DFT results

Cu2MnGaTe4 (I-4), -0.8% biaxial strain in the (001) plane
functional: GGA-PBEsol
average DOS within approximately ±0.2 eV of the Fermi level: 0.293 states/eV per atom
spin polarization near EF: 98.92 %
largest local magnetic moment (spin contribution): 3.763 Bohr magnetons
strain energy: 0.429 meV/atom
average in-plane stress (tensile positive): -0.372 GPa

TiTaNbN3 (Imm2)
functional: GGA-PBEsol
average DOS within approximately ±0.2 eV of the Fermi level: 0.403 states/eV per atom

MgZnPI, nanosheet, +2% uniaxial strain in its plane, at right angles to a shortest lattice vector
functional: MACE-MPA-0+D3(BJ) (machine-learned potential)
remark: without LO-TO splitting
maximum zone-center phonon frequency (no LO-TO splitting): 378 cm-1

ZrSiO4 (I41/amd), -1.5% biaxial strain in the (001) plane
functional: GGA-PBEsol
directional harmonic mean hole mass ⟨1/mh*⟩⁻¹: 2.056 m0
strain energy: 6.418 meV/atom
average in-plane stress (tensile positive): -6.079 GPa

cattierite (CoS2)
functional: MACE-MPA-0 (machine-learned potential)
average volume per atom: 13.5 Å³/atom
experiment: volume 14.16 Å³/atom (295 K, diffraction)

ordered SnS1.6Se0.4 (P-3m1)
functional: PET-OMat-S+D3(BJ) (machine-learned potential)
average volume per atom: 23.1 Å³/atom

SnCSi2O8 (P3m1), at 6 GPa
functional: HSE06@PBE
computed lowest direct band-gap energy E_dir: 5.106 eV

AlTaC2 (P3m1)
functional: SCAN
remark: doubtful: it includes the strain energy of another functional's geometry
formation energy per atom: -0.02 eV per atom

ZrNb3O8 (C222)
functional: MACE-MPA-0 (machine-learned potential)
remark: without LO-TO splitting
maximum zone-center phonon frequency (no LO-TO splitting): 571 cm-1

ordered Ge0.5Si0.5O2 (P21), +1.5% biaxial strain in the (001) plane
functional: GLLB-SC
electron effective mass: 0.68 m0

La2LuAlO6 (C2/m), +1.6% uniaxial strain along [001]
functional: MACE-MPA-0+D3(BJ) (machine-learned potential)
average volume per atom: 12.6 Å³/atom

AuCl (P42/ncm)
functional: PBE+D3(BJ)
remark: doubtful
⟨dNN⟩: 2.335 Å
length of lattice vector c: 10.76 Å
mean distance between the chlorine site and the 2 closest atoms: 2.335 Å

WC-type VN
functional: GGA-PBE
K0: 332 GPa
experiment: VN (B1, Fm-3m): bulk modulus 268 GPa (film on MgO substrate)

ScGaS3 (P3m1), at 1.5 GPa
functional: PBE+D3(BJ)
remark: without LO-TO splitting
maximum zone-center phonon frequency (no LO-TO splitting): 428 cm-1

SnPtS4, sheet
functional: GGA-PBEsol
unit-cell parameter a: 3.593 Å
b: 6.206 Å
⟨dNN⟩: 2.411 Å
height difference Δz between the highest and lowest atoms: 2.797 Å

ordered LiTa0.5Nb0.5O3 (C2), +3.6% uniaxial strain along [010], other dimensions held
functional: HSE06@PBE
computed lowest direct band-gap energy E_dir: 5.764 eV

IrAgCdSn (P21)
functional: GGA-PBE
smallest first-neighbour distance of silver: 2.719 Å
maximum distance from Ag to its first-shell neighbors: 3.395 Å

Ge (I4/mmm)
functional: GGA-PBEsol
K0: 62 GPa
experiment: Ge (Fd-3m): bulk modulus 77.2 GPa

PbSiC2 (P3m1)
functional: GGA-PBEsol
unit-cell parameter a: 3.385 Å
length of lattice vector c: 11.29 Å
theoretical density: 7.685 g/cm3
⟨dNN⟩: 2.001 Å

half-Heusler MgCuSb, +1.5% biaxial strain in the (001) plane
functional: GGA-PBEsol
average DOS within approximately ±0.2 eV of the Fermi level: 0.149 states/eV per atom
strain energy: 3.420 meV/atom
average in-plane stress (tensile positive): 1.827 GPa
Fermi velocity averaged over the Fermi surface: 6.577 10⁵ m/s

AuHgPb8 (C222), on the lattice of AuHgSn8
functional: GGA-PBEsol
remark: doubtful
DOS(EF): 0.332 states/eV per atom

ZrGeO4 (I-4m2), +3% biaxial strain in the (110) plane
functional: LDA
remark: without LO-TO splitting
maximum zone-center phonon frequency (no LO-TO splitting): 729 cm-1
experiment: unstrained ZrGeO4 (I41/a): highest zone-centre phonon 802 cm⁻¹ (powder, Raman spectroscopy)

Ta2O5 (Cm)
functional: GGA-PBEsol
electron effective mass: 2.38 m0

ZnTe, +1.6% biaxial strain in the (001) plane
functional: PBE+D3(BJ)
remark: without LO-TO splitting
maximum zone-center phonon frequency (no LO-TO splitting): 195 cm-1
experiment: unstrained ZnTe (zinc blende, F-43m): highest zone-centre phonon 177 cm⁻¹ (single crystal, 300 K, off-resonance Raman)

HfZr2VO8 (Pmm2)
functional: GGA-PBE
magnetization M: 0.08 Bohr magnetons per atom

Cd4HfSnO8 (P2/m), at 5 GPa
functional: GGA-PBEsol
remark: doubtful
directional harmonic mean hole mass ⟨1/mh*⟩⁻¹: 1.743 m0

ordered Cd0.1Zn0.9 (Amm2), at 7.5 GPa
functional: r²SCAN
average volume per atom: 13.9 Å³/atom

chromite (FeCr2O4), +2% biaxial strain in the (001) plane
functional: r²SCAN+rVV10
magnetization M: 0.29 Bohr magnetons per atom
experiment: unstrained FeCr2O4 (spinel, Fd-3m): saturation moment per atom 0.12 μB (4.2 K, at 10 kOe)

PdTe2 (P-3m1)
functional: r²SCAN
unit-cell parameter a: 4.066 Å
length of lattice vector c: 5.252 Å
theoretical density: 7.987 g/cm3
⟨dNN⟩: 2.720 Å
smallest first-neighbour distance of tellurium: 2.720 Å
maximum distance from Te to its first-shell neighbors: 2.720 Å
experiment: a = 4.036, c = 5.13 Å (CdI2 type, polycrystal), density 8.3 g/cm³ (Cd(OH)2 (C6) type, single crystal, X-ray density)

corundum-type Ga2O3, +1.6% biaxial strain in the (0001) plane
functional: GGA-PBEsol
directional harmonic mean hole mass ⟨1/mh*⟩⁻¹: 1.557 m0
strain energy: 6.733 meV/atom
average in-plane stress (tensile positive): 7.066 GPa

L12 Fe3Pt (Pm-3m), -1% uniaxial strain along [001]
functional: GGA-PBE
computed electronic band gap: 0.00 eV

ScSbSe2Te (R3m)
functional: HSE03
computed lowest direct band-gap energy E_dir: 1.360 eV